Within PET-MAD-S 1.6 (machine-learned potential), Ta3SbO10 [P4mm] (at 6 GPa) is found to have a volume of 18 Å3/atom.
Within PET-OMAD-S (machine-learned potential), Sn8STe7 [Pmmm] (biaxially strained by -2% in the (100) plane) is found to have a volume of 29 Å3/atom.
sodium trivanadate [P21/m] was studied in PBE+U, where its volume equals 13 Å3/atom. Measurements on NaV3O8 (P21/m) find a volume of 14.65 Å³/atom (diffraction).
W2Mo2S3Te5 [Pm] was studied in PET-MAD-S 1.6+D3(BJ) (machine-learned potential), where its volume equals 23 Å3/atom.
Within DFT-PBE, TmTa4Mn8 [I4/mmm] is found to have a volume of 15 Å3/atom.
PtAu [R-3m] (+1.6% biaxial strain in the (0001) plane) was studied in DFT-PBE, where its volume equals 17 Å3/atom.
K2TaNbO6 [Fm-3m] was studied in DFT-PBE, where its volume equals 13 Å3/atom.
TaNbP2 [Imm2] (-1% uniaxial strain along [100]) was studied in DFT-PBE, where its volume equals 16 Å3/atom.
WMoS2Se2 [P3m1] was studied in r2SCAN+D3(BJ), where its volume equals 19 Å3/atom.
Within PET-OMat-S+D3(BJ) (machine-learned potential), In3GaSe4 [P3m1] (biaxially strained by -1% in the (0001) plane) is found to have a volume of 28 Å3/atom.
Within DFT-PBEsol, Ge3SiO8 [Cmmm] (biaxially strained by +2% in the (001) plane) is found to have a volume of 9 Å3/atom.
GeBi2Te4 [R-3m] (biaxially strained by +1% in the (0001) plane) was studied in rev-vdW-DF2, where its volume equals 33 Å3/atom. Experiment gives unstrained GeBi2Te4 (R-3m) a volume of 29.61 Å³/atom (diffraction).